Simulation summary

TlTaO4 (space group #13) by DFT (PBEsol) => lowest optical phonon at the zone centre (negative if imaginary) 81.06 cm⁻¹, mean electronic relative permittivity 6.112, long-wavelength refractive index (mean over directions) 2.472
Mo2W2S7Te (space group P3m1) by r²SCAN+D3(BJ) => density 6.733 g/cm³, mean distance to the nearest neighbour 2.432 Å, lattice constant a 3.209 Å, lattice constant c 25.20 Å, mean distance from the Mo site to its first shell of neighbours 2.404 Å
TaMo15 (space group #221), +0.5% (001) biaxial strain by DFT (PBEsol) => volume 15.5 Å³/atom
PdNb2Se6 (space group #12), -1.5% (100) biaxial strain by r2SCAN meta-GGA => density of states within about 0.2 eV of the Fermi level 0.160 states/eV per atom
TaNb3AsP3 (space group #8), -4.5% (001) biaxial strain by r2SCAN meta-GGA => lattice constant a 11.45 Å, lattice constant b 3.203 Å, lattice constant c 7.001 Å, density 8.436 g/cm³, mean distance to the nearest neighbour 2.490 Å, shortest distance from Ta to its first shell of neighbours 2.473 Å
NiSe2 (space group #61) by optB86b-vdW (remark: doubtful: it includes the strain energy of another functional's geometry) => formation energy -0.27 eV/atom [experiment: NiSe2 (Pa-3): formation enthalpy = -108.9 kJ/mol (298 K, quoted from Gmelin's Handbook of Inorganic Chemistry)]
Ti2Cr2N3 (space group #139), [110]–[001] shear strain: +6.75% by DFT (PBEsol) => density of states within about 0.2 eV of the Fermi level 0.591 states/eV per atom, energy relative to the unstrained cell 18.58 meV/atom, shear stress 9.313 GPa
CrIrTe (space group #63), at 4 gigapascals by r²SCAN+D3(BJ) => lattice constant a 3.732 Å, lattice constant b 15.71 Å, lattice constant c 3.816 Å, density 11.04 g/cm³, mean distance to the nearest neighbour 2.471 Å, shortest distance from Cr to its first shell of neighbours 2.348 Å